HSE06 run on rutile SnO2 in P42/mnm, (001) surface, 8.1 Å film finished: calculated smallest direct gap = 1.931 eV [lab value: bulk SnO2 (rutile, P42/mnm): band gap = 3.5 eV]
PET-OMat-S (machine-learned potential) run on BiInS₃(010) surface in P2₁/m, 5.8-Å-thick slab finished: γ_surf = 0.40 J/m²
PBEsol run on CuPt-ordered InAlP2 in R3m finished: calculated smallest direct gap = 1.542 eV [lab value: Al0.5In0.5P (alloy, F-43m): smallest direct gap = 2.61 eV (film, 6e+17 carriers per cm³, p-type cladding layer in laser structure, photoreflectance)]
PBEsol run on CSi₇ in Cm finished: smallest interatomic separation = 1.910 Å
PBE run on Al₃C₃In in P-6m2, N on the C site (N_C) (4-fold site), x_N = 16.7% finished: electronic DOS in a window of about ±0.4 eV centered on the Fermi energy = 0.233 states/eV per atom
r²SCAN run on BiLi₂NbO₆ in R3, Ti on the Bi site (Ti_Bi), 1 out of 4 (remark: doubtful) finished: net spin magnetisation per cell = 1 Bohr magnetons
PBEsol run on F₈Na₃Pa in I4/mmm finished: a-axis length = 5.452 Å, unit-cell edge length c = 10.87 Å [lab value: a = 5.441, c = 10.848 Å (100 K, diffraction)]
HSE06 run on OSn in Pmn2₁, neutral O interstitial (Oᵢ), +2.4% biaxial strain in the (010) plane, 32-atom supercell finished: calculated width of the largest electronic gap close to E_F = 2.075 eV, calculated HOMO-LUMO energy gap ΔE_HL = 2.075 eV [lab value: undoped OSn (P4/nmm): band gap = 0.7 eV (indirect, optical absorption)]
r²SCAN+D3(BJ) run on HfSSe in P3m1, Ga on the Hf site (Ga_Hf) (site 1 of 2), 1 out of 8 finished: a-axis length = 3.659 Å, unit-cell edge length c = 12.24 Å, ⟨d⟩ from the doped site to its 6 NNs = 2.562 Å, relative variation of the volume per atom = -1.084 %
RPBE run on VNbO4 in P-421m, (100) surface, 7.1 Å film (remark: doubtful: it includes the strain energy of another functional's geometry) finished: γ_surf = 0.71 J/m²
HSE06 run on alpha-SnSe in Pnma finished: calculated smallest direct gap = 1.302 eV [lab value: smallest direct gap = 1.05 eV (orthorhombic layered Pmcn, 300 K, polarised white-light reflection/transmission)]
HSE06@PBE run on MgZnSi2O6 in R3 finished: calculated width of the largest electronic gap close to E_F = 6.921 eV, calculated HOMO-LUMO energy gap ΔE_HL = 6.921 eV
PBE run on ordered In₀.₂₅Ga₀.₇₅Te₀.₂₅Se₀.₇₅ in P3m1, neutral Te-on-In antisite (Te_In), biaxially strained by -0.75% in the (0001) plane (ordered-cell indices), supercell of 32 atoms, chemical potentials of the pure elements (remark: doubtful: it includes the strain energy of another functional's geometry) finished: defect formation energy = 2.22 eV
PBEsol run on nickeline (AsNi), (10-10)-oriented surface, 15.6-Å-thick slab finished: γ_surf = 1.03 J/m²
r²SCAN run on CNbOV in R3m finished: volume per atom = 10.4 A^3/atom
GFN1-xTB (tight binding) run on AsGa₄In₂P₅ in Pm finished: Hill shear modulus = 33.32 GPa, polycrystalline Young's modulus (Hill) = 86.24 GPa